DFT results

[BLYP] NiSe (Fm-3m): atomic volume = 16.7 Å3/atom; vs experiment: NiSe (P63/mmc): volume 15.51 Å³/atom (diffraction)
[r²SCAN] GaAl3As3Sb (P3m1), +2.4% biaxial strain in the (0001) plane, other dimensions held: E_strained − E_unstrained = 14.06 meV atom⁻¹, average in-plane stress (tensile positive) = 3.640 GPa
[vdW-DF2] Mg3PI3 (Pm): K0 = 20 GPa
[PET-MAD-S 1.6 (machine-learned potential)] H1 K1 Sn1 (No. 11): E_f = -0.28 eV/atom
[WC] In1 N4 P1 Zn2 (No. 31) (remark: doubtful): hole effective mass mh* harmonically averaged over directions = 0.951 m_0
[GGA-PBEsol] PbHg4S5 (Imm2) (remark: without LO-TO splitting): highest-frequency Γ mode without LO–TO splitting = 268 1/cm
[PET-MAD-S 1.6+D3(BJ) (machine-learned potential)] Ca1 Cd2 Mg1 Se4 (No. 10): E_f = -1.27 eV/atom
[r²SCAN] ZnO (zinc oxide) (No. 156): unit-cell parameter a = 3.225 Å, cell parameter along the c axis = 13.10 Å, mass density = 5.726 g cm⁻³, average distance from each atom to its closest neighbor = 1.971 Å; vs experiment: ZnO (zincite, P63mc): density 5.68 g/cm³ (specific gravity)
[GGA-PBEsol] Ge1 Si1 Sn1 (No. 164), +4.5% biaxial (0001) strain at constant perpendicular cell length: calculated bandgap energy = 0.00 eV
[vdW-DF2] F6 Mn1 Pb1 (No. 2), lattice parameters set to MnSnF₆ values: maximum local spin moment = 2.638 μ_B
[optB88-vdW] P2 Ru1 Sc6 (No. 189): E_f = -0.92 eV/atom
[HSE06] Sn1 Zr2 (No. 139): atomic volume = 22.3 Å3/atom
[MACE-MPA-0 (machine-learned potential)] S3 Se1 Sn2 (No. 166), +2.4% isotropic strain within the (0001) plane: atomic volume = 25.7 Å3/atom
[PET-OMat-S+D3(BJ) (machine-learned potential)] Ag1 P3 Si2 (No. 44): E_f = -0.11 eV/atom
[GGA-PBEsol] Ga2 Si1 Sn1 Sr3 (No. 44): atomic volume = 28.0 Å3/atom
[r2SCAN+SOC] Br4 Ca1 Cs2 I2 Mg1 (No. 139) (remark: doubtful: it includes the strain energy of another functional's geometry): E_f = -2.03 eV/atom